Simulation summary

According to PBE0, hexagonal close-packed Ru has a unit-cell parameter a of 2.684 Å and a unit-cell parameter c of 4.230 Å. In experiments on it, a = 2.71, c = 4.28 Å (hexagonal).

At the AM05 level, CsCl-type TmZn shows a unit-cell parameter a of 3.465 Å. In the lab, it shows a = 3.516 Å (CsCl type, 298 K).

At the DFT (r2SCAN) level, Pt2B [P63/mmc, no. 194] shows a unit-cell parameter a of 2.928 Å and a unit-cell parameter c of 10.333 Å.

According to HSEsol, hexagonal LaBr3 has a unit-cell parameter a of 7.954 Å and a unit-cell parameter c of 4.453 Å. When it is measured, a = 7.965, c = 4.512 Å (diffraction).